{"compound": "CoNiPt2", "space_group": "P4/mmm", "method": "r²SCAN", "G-modulus [GPa]": 104, "Young's modulus [GPa]": 271}
{"compound": "YPdGa2", "space_group": "Cmcm", "system": "(010) surface plane", "method": "RPBE", "carbon adsorption energy calculated with the RPBE functional [eV]": 2.345, "E_ads of CH3 (RPBE) [eV]": 0.87, "RPBE adsorption energy of C relative to that of CH3 [eV]": 1.48}
{"compound": "Y2CuGe", "space_group": "Amm2", "method": "r2SCAN+rVV10", "formation enthalpy [eV per atom]": -0.67}
{"compound": "Li5AlSi2O8", "space_group": "Pc", "method": "HSE", "calculated VBM–CBM gap [eV]": 6.96}
{"compound": "TaNiGe", "space_group": "Pnma", "method": "r²SCAN", "average formation energy E_f for a vacancy set [eV]": 1.33}
{"compound": "ordered NiSn0.9375Ge0.0625O3", "space_group": "R3", "method": "HSE", "formation enthalpy [eV per atom]": -1.56}
{"compound": "monoclinic yttrium(III) oxide", "space_group": "C2/m", "method": "r2SCAN+rVV10", "net spin moment [μ_B/atom]": 0.00}
{"compound": "Fe2CoPt5", "space_group": "P4/mmm", "method": "r²SCAN", "net spin moment [μ_B/atom]": 1.33}
{"compound": "InGa3N4", "space_group": "Cm", "system": "Cr on Ga's site", "method": "the study of a defect (r2SCAN, against HSE06's band edges)", "mid-gap defect formation energy in the most favourable chemical-potential limit [eV]": 0.54, "E_form (lowest-energy defect site, midgap E_F, growth conditions favouring the defect) [eV]": 0.45}
{"compound": "Ag4P2S7", "space_group": "C2/c", "method": "r2SCAN+rVV10", "mean atomic volume [Å³ per atom]": 20.7, "measured": "volume 21.02 Å³/atom (diffraction)"}
{"compound": "C49 zirconium disilicide", "method": "GGA-PBEsol", "mean atomic volume [Å³ per atom]": 16.3, "measured": "volume 16.71 Å³/atom (diffraction)"}
{"compound": "ordered Mg0.75Zn0.25Te", "space_group": "P-43m", "system": "(100) surface plane", "method": "the study of adsorption in HSE06+D4 (starting from r2SCAN's structures)", "adsorption energy E_ads of CO calculated using HSE06 with the D4 dispersion correction [eV]": -0.40}
{"compound": "LuRh3C", "space_group": "Pm-3m", "method": "RPA on RPBE's orbitals, for r2SCAN+rVV10's lowest face", "γ_RPA [J/m2]": 2.19}
{"compound": "CrHf14ZrO32", "space_group": "P1", "method": "r²SCAN", "mean atomic volume [Å³ per atom]": 11.4}
{"compound": "KLiMgTe2", "space_group": "P2/m", "method": "r²SCAN", "G-modulus [GPa]": 15, "Young's modulus [GPa]": 37}
{"compound": "yttrium titanium oxysulfide", "space_group": "I4/mmm", "method": "r²SCAN", "(001) surface energy (lowest-energy termination) [J/m2]": 0.328}
{"compound": "Ba24Hf5ReO36", "space_group": "P-3", "method": "r²SCAN", "remark": "the magnetic order is undecided", "site magnetic moment (max.) [Bohr magnetons]": 1.41, "μ_0M_s [T]": 0.03, "ferromagnetic stabilization energy relative to the lowest competing magnetic order [meV per magnetic atom]": 0.0}
{"compound": "crednerite CuMnO2", "system": "ion: O, by: vacancy, directions: 1", "method": "a search for hops corrected in HSE06 (with a learned potential, which alone relaxed some or all structures)", "HSE06 migration energy for vacancy-mediated O diffusion along the most favorable pathway [eV]": 0.78}
{"compound": "Tl3PO4", "space_group": "P63", "method": "HSE", "net spin moment [μ_B/atom]": 0.00}
{"compound": "Zr3Cu4Ga4", "space_group": "Immm", "method": "r²SCAN", "incompressibility [GPa]": 135}
{"compound": "Sr2CaTi3O9", "space_group": "P4/mmm", "system": "(110) surface plane, atoms: as cut, against: GaAs", "method": "HSE06, as a correction to r2SCAN+rVV10", "IP_HSE06 [eV]": 8.92, "E_vac − E_C (HSE06) [eV]": 5.55}
{"compound": "La3CuSiS7", "space_group": "P63", "method": "r2SCAN+rVV10", "net spin moment [μ_B/atom]": 0.00}
{"compound": "LiNiIn4", "space_group": "I4/mcm", "method": "r2SCAN+rVV10", "formation enthalpy [eV per atom]": -0.19}
{"compound": "CaMnB2O5", "space_group": "P21/c", "system": "(010) surface plane", "method": "r2SCAN+U", "specific surface energy [J/m2]": 0.53}